Crystal; Space group; Method; Result; measured
monoclinic BaI2·2H2O; C2/c, no. 15; HSE06; calculated direct band gap 4.85 eV; -
hexagonal Os3ReY2; P63/mmc, no. 194; isotropic Eliashberg theory in PBEsol; T_c (isotropic Migdal–Eliashberg) 11.4 K; -
tetragonal CoYBN; P4/nmm, no. 129; r2SCAN; "ρ 6.40 g/cm³; signed distance to the hull of all other phases (positive above) -6 meV/atom; atomization energy per atom 6.11 eV/atom; DOS at E_F 0.23 per eV per atom"; -
orthorhombic Pb4O3I2; C222, no. 21; r2SCAN; ε_inf 6.71; -
tetragonal Au3V8Li2H7; I4mm, no. 107; r2SCAN; "frequency of the highest optical mode at q = 0 neglecting LO–TO splitting 1281 cm-1; lowest optic-mode frequency ω_opt,min 12 cm-1; frequency of H vibrating in phase with its periodic images 1063 cm-1"; -
orthorhombic Sr2OBr2; Ibam, no. 72; r²SCAN+rVV10, averaged at 300 K; average effective mass of holes 4.35 mₑ; -
cubic PdSbAs; P213, no. 198; r²SCAN+rVV10; volume 20.4 Å³/atom; -
MoTe2; R3m; HSE06+D3; calculated bandgap energy 0.92 eV; MoTe2 (2H hexagonal, P63/mmc): band gap = 0.83 eV